Benchmark for wolframite-type NiMoO4 (P2/c)

### Band gap
| source | value | notes |
|---|---|---|
| LDA+U | 1.57 eV | calculated |
| AM05 | 0.18 eV | calculated |
| r²SCAN+U+rVV10 | 2.43 eV | calculated |
| evGW0@r²SCAN | 3.19 eV | calculated |
| PBEsol+U | 1.85 eV | calculated |
| r²SCAN+U | 2.46 eV | calculated |
| PBEsol+DMFT | 2.63 eV | calculated |
| MS2 | 1.14 eV | calculated |
| optB88-vdW | 0.33 eV | calculated |
| PBEsol+U+SOC | 2.19 eV | calculated |
| TASK | 1.32 eV | calculated |
| HSE06 | 3.10 eV | calculated |
| GW (G₀W₀@r²SCAN) | 2.66 eV | calculated |
| r²SCAN | 1.30 eV | calculated |
| expt. | 1.7 eV | polycrystal, 295 K, optical reflectance edge |

### Néel temperature
| source | value | notes |
|---|---|---|
| r²SCAN+U | 39 K | calculated |
| expt. | 60 K | - |

### Highest zone-center phonon (calculated without LO-TO splitting)
| source | value | notes |
|---|---|---|
| PBEsol+U | 858 cm⁻¹ | calculated |
| r²SCAN+U | 865 cm⁻¹ | calculated |
| expt. | 852 cm⁻¹ | polycrystal, 295 K, Raman spectroscopy |